First-principles data

Crystal	Symmetry	Case	Functional	Remark	Result	lab value
InGa₂N₃	I4̄m2, #119	-	GGA-PBEsol	without LO-TO splitting	highest-frequency Γ mode without LO–TO splitting 643 cm⁻¹	-
ordered MoS₁.₅Te₀.₅	P3m1, #156	-	PBE+D3(BJ)	-	V/N 18.8 Å³ per atom	-
ordered AlSe₀.₅S₀.₅	Pmn2₁, #31	+1.6% axial strain in the [100] direction	GGA-PBE	-	a 3.805 Å; b lattice parameter 9.343 Å; c-axis lattice parameter 5.765 Å; theoretical density 2.674 g cm⁻³; average nearest-neighbor distance 2.394 Å; distance from selenium to the closest atom in its first coordination shell 2.460 Å	-
diamond cubic silicon	Fd3̄m, #227	-	PET-OMat-S (machine-learned potential)	without LO-TO splitting	highest-frequency Γ mode without LO–TO splitting 506 cm⁻¹	highest zone-centre phonon 520 cm⁻¹ (diamond cubic, single crystal, micro-Raman)
ordered SnS₀.₅Se₁.₅	P3̄m1, #164	-	PBE+D3	-	V/N 26.0 Å³ per atom	-
CoWP	Pnma, #62	ε = +1% along [010], all other strain components zero	GGA-PBEsol	-	calculated VBM–CBM gap 0.00 eV	-
Ta2NbMoC4	C2/m	-0.75% biaxial strain in the (100) plane	MACE-MPA-0 (machine-learned potential)	-	elastic strain energy 2.348 meV/atom; half-trace of the in-plane stress tensor (compression negative) -4.537 GPa	-
Sc₃BSn	Pm3̄m, #221	-	MACE-MPA-0 (machine-learned potential)	-	V/N 20.0 Å³ per atom	volume 19.10 Å³/atom (diffraction)